First-principles data

formula & space group & system & functional & remark & atomic volume [Å^3/atom] & observed \\
\hline
monoclinic HfSe$_2$ (hafnium diselenide) & No. 14 & (100) plane strained biaxially by +2% & PBE & - & 24 & - \\
trigonal Al1 Ga1 In4 N6 & No. 156 & - & PBEsol & - & 14 & - \\
tetragonal O5 Si1 W1 & No. 107 & at 15 gigapascals & PET-OMat-S (machine-learned potential) & - & 14 & - \\
trigonal Co6 Cu5 Ru3 & No. 156 & +0.5% uniaxial strain parallel to [0001] & PBEsol & - & 12 & - \\
beta-molybdenum monoboride & - & - & PET-OMat-S (machine-learned potential) & - & 10 & MoB (I41/amd): volume 10.23 Å³/atom (diffraction) \\
orthorhombic ordered Mg$_{0.5}$Cd$_{0.5}$SnO$_3$ & No. 31 & - & PET-OMAD-S (machine-learned potential) & - & 12 & - \\
trigonal Ga1 Ge2 Sb1 Te5 & No. 156 & - & LDA & - & 27 & - \\
tetragonal ordered Si$_{0.5}$Ge$_{0.5}$ & No. 119 & +2% uniaxial strain parallel to [110] & MACE-MPA-0 (machine-learned potential) & - & 22 & - \\
tetragonal Cu1 O4 Sn3 & No. 99 & (001) plane strained biaxially by +3% & vdW-DF-cx & - & 17 & - \\
cubic Fe2 Th1 & No. 227 & at 9 gigapascals & MACE-MPA-0 (machine-learned potential) & - & 16 & Fe2 Th1 (I4/mmm) at ambient pressure: volume 26.69 Å³/atom (diffraction) \\
trirutile Cr$_2$TeO$_6$ & - & (001) plane strained biaxially by +1.5% & MACE-MPA-0 (machine-learned potential) & not the ground state & 11 & unstrained Cr2TeO6 (P42/mnm): volume 10.35 Å³/atom (diffraction) \\
SbAlO3 & P4mm & - & LDA & - & 11 & - \\
ScAl3N4 & C2/m & - & MACE-MPA-0 (machine-learned potential) & - & 11 & - \\
GaAlO3 & Pm-3m & - & r²SCAN & - & 10 & - \\
rhombohedral Hg1 Mn1 Se2 & No. 160 & - & PW91 & - & 28 & - \\
4H-gold & - & - & TPSS & - & 17 & Au (Fm-3m): volume 16.96 Å³/atom (diffraction) \\
tetragonal Cr3 Ga16 Lu4 & No. 123 & - & PBE & - & 18 & - \\
ZnO & P4/nmm & - & LDA & doubtful: it relaxed to a cell whose proportions differ from the given one's by over 8% & 10 & ZnO (P63mc): volume 11.90 Å³/atom (298 K, diffraction) \\
trigonal Co1 Mn1 Se1 Te1 & No. 156 & - & PBEsol & - & 17 & - \\
MgH2 & Pa-3 & - & r²SCAN & - & 9 & MgH2 (P42/mnm): volume 10.27 Å³/atom (diffraction) \\
tetragonal Mn1 Ni6 Pt1 & No. 123 & - & PET-OMat-S (machine-learned potential) & - & 12 & - \\
CdZnSSe & P3m1 & -1.5% biaxial strain in the (11-20) plane & r²SCAN & - & 24 & - \\
Cd2MgPb & P63/mmc & - & PBEsol & - & 26 & - \\
hcp copper & - & - & PBE & - & 12 & Cu (Fm-3m): volume 11.81 Å³/atom (diffraction) \\